First-principles data

formula & space group & system & theory & result & lab value \\
\hline
NaTeO₃ & R3, rhombohedral & - & hybrid DFT (HSE06) & calculated E_g^dir 2.49 eV & - \\
TlAlSe2 & I4/mcm & - & DFT (r2SCAN) & net magnetic moment μ 0.00 μ_B/atom & - \\
ThAc₃ & P4/mmm, tetragonal & - & DFT (r2SCAN) & E_f 0.08 eV per atom & - \\
GaZn₂AgTe₄ & P4̄2m, tetragonal & - & DD-r²SCANH with spin-orbit coupling & bandgap difference (lowest direct − fundamental, DD-r2SCANH) 0.11 eV & - \\
Bi₂TlCsS₄ & P2/m, monoclinic & - & DFT (r2SCAN) & crystal density 6.30 g/cc; ΔE vs. competing phases 12 meV atom⁻¹; atomization energy per atom 3.08 eV per atom & - \\
Mg2PtSb & F-43m & - & DFT (r2SCAN) & net magnetic moment μ 0.00 μ_B/atom & - \\
Heusler InHfPd₂ & - & - & DFT (r2SCAN) & width of the photon-energy interval showing hyperbolic behaviour 0.00 eV; chroma C* 14; CIELAB lightness 65; a* (redness/greenness) 13; colour coordinate b* -2; minimum plasma frequency over polarization directions 4.59 eV & - \\
praseodymium gallium garnet (Ga₅Pr₃O₁₂) & - & - & DFT-PBEsol & f-electron excitation energy to the unoccupied bands in the Hubbard-I approximation 4.7 eV & - \\
Be₂SbN₃ & Cmc2₁, orthorhombic & - & hybrid DFT (HSE06) & calculated energy band gap 3.27 eV & - \\
Cs2Sn2O3 & I4/mmm & - & r²SCAN+rVV10 & mean atomic volume 25.5 A^3/atom & Cs2Sn2O3 (Pnma): volume 26.63 Å³/atom (diffraction) \\
AlLi₂BS₄ & I4̄, tetragonal & - & DFT (r2SCAN) & mean atomic volume 17.4 A^3/atom & - \\
calcium silicon nitride & Pca2₁, orthorhombic & gap: G0W0 & the Bethe-Salpeter equation (on r²SCAN's bands, from G0W0's gap) & calculated energy of the lowest optically active exciton (with E_g from G0W0) 5.53 eV & - \\
SnZrTe & P4/nmm, tetragonal & - & DFT (r2SCAN) & width of the photon-energy interval showing hyperbolic behaviour 0.41 eV; chroma C* 1; CIELAB lightness 75; a* (redness/greenness) 1; colour coordinate b* 0.00; minimum plasma frequency over polarization directions 0.81 eV & - \\
WTiSb₂O₈ & P1, triclinic & - & r²SCAN+rVV10 & mean atomic volume 12.8 A^3/atom & - \\
PdCs₂I₆ & I4/mmm, tetragonal & element: Cs & PBEsol, harmonic & PBEsol frequency of the lowest zone-center optical mode (imaginary shown as negative) 16 cm^-1; highest Γ-point phonon frequency without LO-TO splitting (PBEsol) 212 cm^-1; PBEsol frequency of the softest cell-doubling mode (negative values denote imaginary modes) -7 cm^-1; most negative imaginary-mode wavenumber calculated with the PBEsol functional (0 if none) -7 cm^-1; PBEsol highest phonon frequency ω_max 213 cm^-1 & - \\
LaRu4Sb12 & Im-3 & - & DFT (r2SCAN) & crystal density 8.18 g/cc; ΔE vs. competing phases -28 meV atom⁻¹; atomization energy per atom 3.92 eV per atom; electronic density of states at the Fermi level N(E_F) 0.49 per eV per atom & - \\